formula & space group & case & theory & remark & result & lab value \\
\hline
Y$_2$RuNiGa$_4$ & Amm2 & - & HSE06 & - & density of states within about 0.4 eV of the Fermi level 0.464 states/eV per atom & - \\
VHfTaC3 & I4mm & (100) surface, 6.3 Å film & PBEsol & - & surface energy 3.38 J/m2 & - \\
WPd$_3$Cu$_2$ & P4/mmm & - & HSE06 & - & density of states within about 0.4 eV of the Fermi level 0.417 states/eV per atom & - \\
Ga2GeO5 & Pnnm & B substituting for Ga (5-fold site), 1 in 8 & PBEsol+D3 & doubtful: it includes the strain energy of another functional's geometry & substitution energy 0.28 eV & - \\
InGa$_2$B$_2$P$_5$ & R3m & Te$_{\mathrm{P}}$ defect (site 5 of 5), 1 of 15 replaced & PET-OMAD-S (machine-learned potential) & - & substitution energy 1.38 eV & - \\
Cs2GeBr6 & Fm-3m & neutral Br-on-Ge antisite, 36-atom cell & BEEF-vdW & - & net spin moment of the cell 0.999 μB; largest spin moment on one atom 0.287 μB & - \\
Ru$_3$RhAl$_4$ & I4/mmm & Vac$_{\mathrm{Rh}}^{×}$ defect, 40-atom supercell, elemental reference states & PBEsol & - & formation energy 2.82 eV & - \\
BiSb$_3$Se$_4$Te$_2$ & Cm & - & PET-OMat-S+D3(BJ) (machine-learned potential) & - & formation energy -0.23 eV/atom & - \\
Sc$_2$FeAg & P4/mmm & (1 1 0) slab, 8.8 Å thick layer & LDA & doubtful & surface energy 1.71 J/m2 & - \\
Ba$_2$EuSbO$_6$ & Fm$\bar{3}$m & La$_{\mathrm{Ba}}$ defect, 1 of 8 replaced & r²SCAN & - & density of states within about 0.4 eV of the Fermi level 0.346 states/eV per atom; spin polarisation near the Fermi level 100 %; net spin moment of the cell 25 μB; largest spin moment on one atom 6.172 μB & - \\
ZrTaRu & I4mm & (1 1 0) slab, 11.3 Å thick layer & r²SCAN & - & density of states within about 0.2 eV of the Fermi level 0.780 states/eV per atom & - \\
CaLaPdAu & F$\bar{4}$3m & (1 1 0) slab, 12.7 Å thick layer & WC & doubtful: it includes the strain energy of another functional's geometry & surface energy 0.85 J/m2 & - \\
Rh$_3$Al & P4/mbm & Pb$_{\mathrm{Al}}$ defect, 1 of 8 replaced & SOGGA & doubtful: it includes the strain energy of another functional's geometry & substitution energy 2.58 eV & - \\
ordered CuIn$_{0.5}$Al$_{0.5}$Te$_2$ & I$\bar{4}$2m & (1 0 0) slab, 15.2 Å thick layer & HSE06 & - & calculated smallest direct gap 1.400 eV & - \\
BaSr$_2$Zn & P4/mmm & (1 1 0) slab, 8.4 Å thick layer & r²SCAN & doubtful & density of states within about 0.2 eV of the Fermi level 1.138 states/eV per atom & - \\
LaY$_3$Lu$_4$O$_{12}$ & Pm & - & MACE-MPA-0 (machine-learned potential) & - & highest zone-centre vibration of the computed cell 617.5 cm⁻¹; energy of mixing from LaLuO3 and YLuO3 in the Pnma structure 5.114 meV/atom & - \\
Sr$_2$CaRuO$_6$ & Fm$\bar{3}$m & - & HSE06 & not the ground state & calculated band gap 0.00 eV & - \\
VMoF$_6$ & R$\bar{3}$ & - & HSE06 & - & largest spin moment on one atom 2.002 μB & - \\
ScAg$_4$ & I4/m & (1 1 0) slab, 13.8 Å thick layer & HSE06 & - & density of states within about 0.2 eV of the Fermi level 0.441 states/eV per atom & - \\
ordered HfS$_{1.6}$Se$_{0.4}$ & P3m1 & Se$_{\mathrm{S}}^{×}$ defect (site 8 of 8), periodic cell with 45 atoms & HSE06+D3(BJ) & - & calculated widest gap near the Fermi level 1.335 eV; calculated gap between filled and empty levels 1.335 eV & undoped HfS1.6Se0.4 (alloy, P-3m1): band gap 1.73 eV (300 K, optical absorption edge) \\
ordered Hg$_{0.75}$Zn$_{0.25}$Te & I$\bar{4}$2m & - & SevenNet-0 (machine-learned potential) & - & shear modulus (Hill average) 10.06 GPa; Young's modulus (Hill average) 27.64 GPa; elastic constant C11 44.50 GPa; elastic constant C12 32.42 GPa; elastic constant C13 32.72 GPa; elastic constant C33 44.06 GPa & - \\
Zr6AlAs2 & P-62m & - & HISS & - & calculated band gap 0.00 eV & - \\
tetragonal SrTiO3 & I4/mcm & Si substituting for O (4-fold site), 1 in 24 & PBEsol & - & net spin moment of the cell 2 μB; largest spin moment on one atom 0.580 μB & - \\
CaTi$_2$WO$_8$ & C2/m & (1 1 0) slab, 14.1 Å thick layer & HSE06 & - & surface energy 0.92 J/m2 & - \\